## rhombohedral CrHfCSi (#160), at 6 GPa
GGA-PBE results
cell volume per atom: 12.9 Å^3/atom

## B2 nickel monoaluminide
GGA-PBE results
cell volume per atom: 12.1 Å^3/atom
measured: volume 11.96 Å³/atom (diffraction)

## RuCoAl2 (Fm-3m)
SevenNet-0 (machine-learned potential) results
cell volume per atom: 12.7 Å^3/atom

## hexagonal IrPdGe (#194)
GGA-PBEsol results
cell volume per atom: 14.3 Å^3/atom